First-principles data

## Zr6MnNi (space group I4/mmm)
GGA-PBEsol results
cell volume per atom: 18.8 Å³/atom

## rhombohedral magnesium molybdenum indium oxide (Mg$_2$MoInO$_6$) (space group R3), biaxially strained by +1% in the (0001) plane
PBEsol+U results
net magnetic moment μ: 0.10 μ_B/atom

## Hf3TiC2S2 (space group P-6m2)
PBEsol+DMFT results
largest screened d-shell local moment in the paramagnetic phase: 0.080 Bohr magnetons
largest instantaneous d-shell moment m$_{inst}$: 1.548 Bohr magnetons
quasiparticle mass renormalisation: 1.065

## rhombohedral cadmium mercury zinc telluride (CdHg$_3$Zn$_3$Te$_7$) (space group R3m)
r²SCAN results
threshold energy for strong absorption (10 per micrometer): 1.902 eV
reflectance at 589 nm: 34.12 %
optical constant n at 589 nm: 3.639
k at 589 nm: 0.758
optical constant n at 193 nm: 1.646
k at 193 nm: 2.240

## trigonal hafnium tin platinum sulfide (HfSn$_2$PtS$_8$) (space group P3m1)
rev-vdW-DF2 results
threshold energy for strong absorption (10 per micrometer): 1.748 eV
reflectance at 589 nm: 39.16 %
optical constant n at 589 nm: 3.998
k at 589 nm: 1.142
optical constant n at 193 nm: 2.502
k at 193 nm: 2.257

## layered LiCrO2 (space group R-3m), -0.8% uniaxial strain along [0001]
GGA-PBEsol results
remark: not the ground state; doubtful
harmonic average of the effective mass of holes over crystal directions: 3.543 m_0

## tetragonal Mo-Fe compound Mo$_4$Fe (space group I4/m)
GGA-PBEsol results
cell volume per atom: 14.6 Å³/atom

## Zr8V (space group I4/mmm)
MACE-MPA-0 (machine-learned potential) results
remark: without LO-TO splitting
top zone-centre optical mode: 127 cm⁻¹

## La3NbO7 (space group Cmcm)
HSE results
cell volume per atom: 14.9 Å³/atom
observed: volume = 15.01 Å³/atom (diffraction)

## C15H7Cl2N4O2 (space group P21/c)
HSE12s results
calculated lowest direct bandgap: 0.490 eV
harmonic average of the effective mass of holes over crystal directions: 1.121 m_0

## tetragonal hafnium zirconium vanadium oxide (Hf$_2$ZrVO$_8$) (space group P$\bar{4}$2m)
HSE results
calculated energy band gap: 2.65 eV

## Sr2RuS4 (space group I4/mmm)
revTPSS results
mean density of states in a window of roughly ±0.2 eV centred on E$_F$: 0.678 states/eV per atom

## WCu3 (space group Fm-3m)
HSE results
calculated energy band gap: 0.00 eV

## cubic CO$_2$ (space group Fm$\bar{3}$m)
RPA@r2SCAN results
ΔH$_f$: 2.42 eV atom⁻¹

## tetragonal La-Co-Sn compound La$_5$CoSn (space group P4/mmm), biaxially strained by -2.4% in the (001) plane
DFT-LDA results
calculated energy band gap: 0.00 eV

## monoclinic Co-Ni-Al compound CoNiAl$_2$ (space group P2$_1$/m)
PET-OMat-S (machine-learned potential) results
cell volume per atom: 12.4 Å³/atom

## monoclinic TaBiBa$_2$O$_6$, uniaxial [010] strain of -4.5%, laterally clamped
GGA-PBEsol results
CBM effective mass: 0.46 m_0

## orthorhombic NiYGeSi (space group Cmcm)
PET-OMat-S (machine-learned potential) results
ΔH$_f$: -0.81 eV atom⁻¹

## trigonal GePbC$_2$ (space group P3m1), pressurized to 1 GPa
r2SCAN+rVV10 results
volumetric change: -1.138 %

## trigonal Al$_2$Mg$_2$S$_3$Te$_2$ (space group P$\bar{3}$m1)
HSE06+D3 results
cell volume per atom: 23.9 Å³/atom

## Ni5In2 (space group Cccm), -1.5% biaxial strain in the (001) plane
r²SCAN results
unit cell dimension a: 6.183 Å
b-axis length: 11.01 Å
cell length c: 5.380 Å
crystallographic density D$_x$: 9.484 g/cc
average distance from each atom to its closest neighbor: 2.454 Å
min. In–1NN distance: 2.580 Å

## ε-Ti$_2$N (space group P4$_2$/mnm), biaxially strained by -2.4% in the (100) plane
PET-OMAD-S (machine-learned potential) results
cell volume per atom: 11.8 Å³/atom
observed: unstrained Ti2N (P42/mnm): volume = 12.37 Å³/atom (diffraction)

## rhombohedral Ti-Co compound TiCo$_3$ (space group R$\bar{3}$m)
GGA-PBEsol results
cell volume per atom: 11.2 Å³/atom
observed: TiCo3 (Pm-3m): volume = 11.80 Å³/atom (diffraction)

## tetragonal Fe$_2$Na$_2$OSe$_2$ (space group I4/mmm), 90° spiral magnetic order
GGA-PBEsol results
average distance from each atom to its closest neighbor: 2.350 Å